When monoclinic Nb₂O₅ (P2/m, #10) is calculated with DFT-r2SCAN, the density is 4.566 g/cm³, the mean distance to the nearest neighbour is 1.921 Å, the lattice constant a is 3.837 Å, the lattice constant b is 3.850 Å, the lattice constant c is 6.775 Å and the β of the conventional cell is 105.0 °. Experiment gives Nb2O5 (P2/m) a density of 4.55 g/cm³ (H-Nb2O5) and a = 21.08, b = 3.83, c = 19.33 Å (298 K, powder X-ray diffraction, on the paper's own axes).

We ran DFT-PBE on CaF2-type NiSi₂ (ε_[001] = +2.4%, uniaxial) and found that its density is 4.710 g/cm³, its mean distance to the nearest neighbour is 2.361 Å, its shortest distance from Ni to its first shell of neighbours is 2.361 Å, its longest distance from Ni to its first shell of neighbours is 2.361 Å and its mean transverse strain is -0.964 %. Experiment gives unstrained NiSi2 (Fm-3m) a density of 4.83 g/cm³.

We ran DFT-PBE on Cd3Hg3P4 (P-42m) and found that its density is 6.997 g/cm³, its mean distance to the nearest neighbour is 2.728 Å, its lattice constant a is 6.347 Å, its lattice constant c is 6.261 Å and its mean distance from the Hg site to its 4 nearest neighbours is 2.757 Å.

When HfN (P63/mmc) (started as NiAs type) is calculated with DFT-PBE, the density is 13.10 g/cm³, the mean distance to the nearest neighbour is 2.307 Å, the lattice constant a is 3.154 Å, the lattice constant c is 5.664 Å and the shortest distance from Hf to another atom is 2.307 Å. In experiments on HfN (cubic, Fm-3m), the density is 13.94 g/cm³ (theoretical density).